Simulation summary

Within PBEsol, a neutral Al vacancy in Y3Al2InN6 in P31m (36-atom cell) is found to have a total magnetization of the cell of 3 Bohr magnetons and a maximum local spin moment of 0.415 Bohr magnetons. Within PBE+D3(BJ), a (010) slab of monoclinic PbSn₂O₃ in #11 (t_film = 7.9 Å) (remark: doubtful: it includes the strain energy of another functional's geometry) is found to have a surface energy γ of 0.56 J/m². A Sn atom occupying a Sb lattice site in orthorhombic Na₃Sb in #63 (doped at 1 in 8, biaxially strained by -1.2% in the (112̄0) plane) was studied in LDA (remark: doubtful: it includes the strain energy of another functional's geometry), where its substitutional energy equals 1.56 eV. Within PBE, a neutral missing N atom in tetragonal TiN in #139 (+3.6% biaxial (001) strain, 32-atom supercell, Ti-rich conditions) is found to have a formation enthalpy of -0.98 eV. Within LDA, a neutral Li vacancy (next to 8 Li) in Li3Ag in Fm-3m (32-atom cell) is found to have an average DOS within approximately ±0.4 eV of the Fermi level of 0.361 states/eV per atom. Within PBEsol, a (001) slab of orthorhombic NbV₂Si₆ in #21 (t_film = 6.4 Å) is found to have a surface energy γ of 2.46 J/m². A nanosheet of hexagonal ordered In₀.₅Ga₀.₅S in #186 (layer count 1) was studied in HSE06+D3(BJ) (remark: doubtful), where its ionization potential equals 7.04 eV. Within PBEsol, a (112̄0) slab of trigonal SnGe₅ in #156 (hydrogen-terminated film, 8.4 Å thick) is found to have an ionization potential of 4.47 eV. A (112̄0) slab of trigonal B₄N₃P in #156 (t_film = 6.7 Å) was studied in r2SCAN (remark: doubtful: it includes the strain energy of another functional's geometry), where its surface energy γ equals 0.22 J/m². MoW2C3 in R32 was studied in PBEsol (remark: doubtful: it includes the strain energy of another functional's geometry), where its E_mix (ref. WC and MoC, both P6̄m2) equals -0.659 meV per atom. Within HSE06, a (112̄0) slab of trigonal ordered Sc₀.₅Al₀.₅N in #156 (t_film = 6.7 Å) is found to have a theoretical minimum vertical band gap of 3.270 eV. A (111) slab of bcc Fe in #229 (t_film = 7.2 Å) was studied in PBEsol, where its WF equals 4.12 eV. In experiments on the (111) surface of Fe (Im-3m), the work function is 4.81 eV (bcc, single crystal, (111) face, photoemission). Within PBE, a (001) slab of tetragonal ordered Sn₀.₅Si₀.₅O₂ in #113 (t_film = 11.9 Å) is found to have an ionization potential of 5.27 eV. A (110) slab of tetragonal LiCuH₂ in #122 (t_film = 9.0 Å) was studied in PBE, where its ionization potential equals 4.22 eV. Within MACE-MPA-0+D3(BJ) (machine-learned potential), a neutral O vacancy (site 3 of 8) in MgCdZn2O4 in P3m1 (48-atom cell, from the pure elements) is found to have a formation enthalpy of 4.42 eV. Within LDA, a (010)-oriented film of PdSn (~8 Å thick, outermost Pd replaced by Au) is found to have a theoretical VBM–CBM gap of 0.00 eV. HfSi2N4 in Imma was studied in r2SCAN, where its theoretical largest gap near EF equals 1.112 eV and its theoretical occupied-unoccupied gap equals 1.112 eV. Within WC, the (001) surface of FeB-type TiSi in Pnma (7.5 Å film) is found to have an average DOS within approximately ±0.2 eV of the Fermi level of 1.058 states/eV per atom. NaFe₄Sb₁₂ skutterudite was studied in PBEsol, where its lattice parameter a equals 9.074 Å. When it is measured, a = 9.176 Å (skutterudite). 2H-LiNbS₂ was studied in PBEsol, where its atomic volume equals 15.4 Å³/atom. Experiment gives it a volume of 15.49 Å³/atom (diffraction). A (112̄0) slab of rhombohedral Ta₂C in #166 (t_film = 4.6 Å) was studied in PBEsol, where its average distance from each atom to its closest neighbor equals 2.087 Å, its separation of the film's two opposite outermost atomic planes equals 3.024 Å and its minimum interatomic distance equals 2.055 Å. A (110) slab of tetragonal Nb₂TaCN₂ in #107 (t_film = 6.6 Å) was studied in LDA (remark: doubtful: it includes the strain energy of another functional's geometry), where its surface energy γ equals 1.81 J/m². Within PBE, orthorhombic TiW₂TaSi₄ in #25 is found to have an average DOS within approximately ±0.4 eV of the Fermi level of 0.476 states/eV per atom. Within PBEsol, Na8Tl2Cl3F5Br2 in Pm is found to have a conduction-band effective mass of 1.27 m0.